DFT results

We ran DFT (r2SCAN) on MgTi4N5 (space group #71) and found that its r²SCAN adsorption energy of H is 0.25 eV, its E_ads of OH (r2SCAN) is -0.969 eV and its ΔE(H*) − ΔE(OH*) computed with r2SCAN is 1.22 eV.
When Cr2GeO6 (space group #136) is calculated with DFT (r2SCAN), the theoretical density is 5.36 g/cc, the E_compound − E_competing phases is 32 meV per atom and the cohesive energy is 5.13 eV atom⁻¹.
We ran r2SCAN+rVV10 on Sr(PF6)2 (strontium hexafluorophosphate) (space group #115) and found that its magnetic moment is 0.00 μB per atom.
We ran DFT (r2SCAN) on HoPd3S4 (space group #223) and found that its V/N is 18.4 Å³ per atom.
We ran DFT (r2SCAN) on La2Pd5Zn5 (space group Pmmm) and found that its bulk elastic modulus is 109 GPa.
We ran DFT (r2SCAN) on CdSb2Se4 (space group C2/m) (gap: HSE06, wavelength: 589, thickness: 500) and found that its theoretical Kane energy at the minimum direct band gap is 0.38 eV.
We ran DFT (r2SCAN) on Mg2HfZr2 (space group I4/mmm) and found that its shear modulus G is 40 GPa and its modulus of elasticity is 100 GPa.
We ran r2SCAN+rVV10 on Ag2ZrBr6 (space group #148) and found that its magnetic moment is 0.00 μB per atom.
When Pu2Al3Si4 (space group #64) is calculated with DFT (r2SCAN), the bulk elastic modulus is 88 GPa.
We ran DFT (r2SCAN) on the (001) surface of Cu10Hg3Cd2Sn5S20 (space group C2) and found that its surface energy σ is 0.44 J m-2.
We ran DFT (r2SCAN) on Ba7HgAl16O32 (space group #1) and found that its magnetic moment is 0.00 μB per atom.
We ran DFT (r2SCAN) on Sc15RhMo8O48 (space group Fmm2) and found that its formation energy per atom is -2.96 eV atom⁻¹.
When Mg2In2S5 (space group P3m1) is calculated with r2SCAN+rVV10, the shear modulus G is 20 GPa and the modulus of elasticity is 53 GPa.
When the (100) surface of Y3Te2 (space group Pnma) is calculated with DFT (r2SCAN) (remark: on (100), next to Y), the CH4 dissociation barrier relative to the adsorbed molecule at the r2SCAN level is 0.63 eV, the r2SCAN CH4(g) dissociative chemisorption barrier is 0.417 eV, the E_ads(dissociated CH4, adjacent fragments, r2SCAN) is -1.09 eV and the CH4 dissociation TS energy (r2SCAN) is 0.42 eV.
When the (210) NbPtSi surface (space group #62) is calculated with DFT (r2SCAN) (remark: on (210), next to Nb), the CH4 dissociation barrier relative to the adsorbed molecule at the r2SCAN level is 0.95 eV, the r2SCAN CH4(g) dissociative chemisorption barrier is 0.669 eV and the CH4 dissociation TS energy (r2SCAN) is 0.67 eV.
When monoclinic indium vanadate (space group #12) is calculated with hybrid DFT (HSE06), the theoretical bandgap is 4.53 eV.
We ran B3LYP on Ba7BiW8O32 (space group P1) (remark: the magnetic order is undecided) and found that its magnetic moment is 0.02 μB per atom.
When Na32Mn7HfO32 (space group #1) is calculated with r2SCAN+U, the bulk elastic modulus is 58 GPa.
We ran r2SCAN+rVV10 on ReP3 (space group Pnma) and found that its V/N is 15.4 Å³ per atom.
We ran DFT (r2SCAN) on the (110) surface of ZnTiN2 (space group Pna21) and found that its ionization potential (IP) is 4.89 eV.
When AgCu2TaS4 (space group #111) is calculated with hybrid DFT (HSE06), the magnetic moment is 0.00 μB per atom.
When the (10-12) Cs6K3AlSb4 surface (space group #194) is calculated with r2SCAN+rVV10 (remark: may be polar), the surface energy σ is 0.32 J m-2.
When Ga2Se5 (space group #12) is calculated with HSE06+D3, the theoretical Eg^dir is 2.19 eV, the theoretical electronic band gap Eg with SOC included is 1.75 eV, the theoretical density is 5.44 g/cc and the E_compound − E_competing phases is 41 meV per atom.
When Cu2CdGeS4 (space group I-42m) is calculated with hybrid DFT (HSE06), the theoretical Eg^dir is 1.63 eV and the theoretical electronic band gap Eg with SOC included is 1.63 eV. Experiment gives Cu2CdGeS4 (orthorhombic wurtzite-like, Pmn21) a band gap of 2.05 eV (quoted from earlier experiment). Experiment gives Cu2CdGeS4 (orthorhombic, Pmn21) a band gap of 2.05 eV.